## CdPbSe3Sn2Te (#47)
r²SCAN results
density: 6.851 g/cm³
mean distance to the nearest neighbour: 2.980 Å
lattice constant a: 4.298 Å
lattice constant b: 6.052 Å
lattice constant c: 8.587 Å
mean distance from Se to its 6 nearest neighbours: 3.024 Å

## ZnGeIn4O8 (R3m)
SevenNet-l3i5 (machine-learned potential) results
elastic constant C44: 38.17 GPa
Poisson's ratio (Hill average): 0.352
longitudinal speed of sound in a polycrystal: 5.417 km/s
transverse speed of sound in a polycrystal: 2.590 km/s
elastic Debye temperature: 361.8 K

## Hf3SSe4Te (#156), -1% uniaxial strain along [11-20]
LAK results
density of states within about 0.2 eV of the Fermi level: 0.149 states/eV per atom

## CuGaSSe (#9)
r²SCAN results
formation energy: -0.64 eV per atom

## CoFeGaV (#216), -0.8% biaxial strain in the (001) plane
GGA-PBEsol results
net magnetic moment: 0.24 μB per atom

## Ni6Ge2Si (P-62m), +1% biaxial strain in the (0001) plane
GGA-PBEsol results
resistivity from phonons at 300 K (in the basal plane): 17.40 μΩ cm
resistivity from phonons at 300 K (along c): 12.06 μΩ cm
electron-phonon coupling constant λ: 0.217
electrons' mean free path at 300 K: 11.01 nm

## AuLi4 (#139)
PET-MAD-S 1.6 (machine-learned potential) results
volume: 17.4 Å³ per atom

## CdO6V2 (#38), on the lattice of ZnV2O6
B3LYP results
calculated band gap: 3.67 eV

## Bi4K3RbSr4 (#107)
GGA-PBEsol results
remark: doubtful
hole mass (harmonic mean over directions): 1.080 m_e

## Ba2IrO4 (#139)
r²SCAN results
density of states within about 0.2 eV of the Fermi level: 0.504 states/eV per atom

## LuO4Ta (#15), on the lattice of LaTaO4
GGA-PBEsol results
calculated smallest direct gap: 4.060 eV

## NbRu2 (#71)
GGA-PBEsol results
volume: 14.8 Å³ per atom

## Ag5Au3V2 (#38)
r²SCAN results
spin polarisation near the Fermi level: 16.64 %

## Lu2HfN3 (P-3m1)
HSE results
volume: 12.7 Å³ per atom

## ordered LaSb0.2P0.8 (#71)
LDA results
remark: doubtful: it includes the strain energy of another functional's geometry
formation energy: -1.46 eV per atom

## Au3KNa2P2 (#166), +3% shear strain between [1-100] and [0001]
rev-vdW-DF2 results
energy relative to the unstrained cell: 0.941 meV/atom
shear stress: 0.506 GPa

## Bi2Te3-type In2Te3
M06-SX results
calculated band gap: 0.00 eV
measured: In2Te3 (α, F-43m): band gap 1.1 eV (298 K)

## AlB4N5 (#44), at 3 GPa
GFN1-xTB (tight binding) results
calculated band gap: 2.99 eV

## Ga2RhRu (#225)
GGA-PBEsol results
volume: 13.3 Å³ per atom

## Ag3C3N3STe2 (#8)
LDA results
hole mass (harmonic mean over directions): 0.430 m_e
energy of mixing from AgCNS and AgCNTe in the R3m structure: 3.362 meV/atom

## K2LiSb (#216)
HSE results
remark: without LO-TO splitting
highest zone-center phonon frequency: 199 cm⁻¹

## AuV (#11)
GGA-PBEsol results
transverse speed of sound in a polycrystal: 1.592 km/s
elastic Debye temperature: 217.3 K

## ordered Y2Se0.5S2.5 (#2)
GGA-PBEsol results
remark: doubtful
hole mass (harmonic mean over directions): 0.679 m_e

## CuIO6Sr (#149)
PBEsol+SOC results
net magnetic moment: 0.22 μB per atom

## La2SnY (#123)
GGA-PBEsol results
elastic Debye temperature: 225.4 K

## NbIr3 (Pm-3m), +2.25% biaxial strain in the (001) plane
r²SCAN results
volume: 15.2 Å³ per atom
measured: unstrained NbIr3 (Pm-3m): volume 14.72 Å³/atom (diffraction)

## F6SnZn (#148)
M06-2X results
calculated band gap: 7.95 eV

## NZnZr2 (#166)
r²SCAN results
volume: 16.1 Å³ per atom

## orthorhombic LaO3Sc, +1.6% biaxial strain in the (001) plane, other dimensions held
GGA-PBEsol results
calculated band gap: 3.88 eV
measured: unstrained LaO3Sc (Pnma): band gap 6.0 eV (onset of optical conductivity)

## L12 Cu3Fe (#221)
rVV10 results
remark: not the ground state; without LO-TO splitting
highest zone-center phonon frequency: 246 cm⁻¹

## N4Zr3 (#166), +1.6% biaxial strain in the (0001) plane
GGA-PBEsol results
volume: 12.2 Å³ per atom
measured: unstrained N4Zr3 (I-43d): volume 10.94 Å³/atom (diffraction)

## Mo4Nb2Ti (#160)
SevenNet-l3i5 (machine-learned potential) results
elastic constant C44: 39.36 GPa
Poisson's ratio (Hill average): 0.416
longitudinal speed of sound in a polycrystal: 5.408 km/s
transverse speed of sound in a polycrystal: 2.055 km/s
elastic Debye temperature: 272.4 K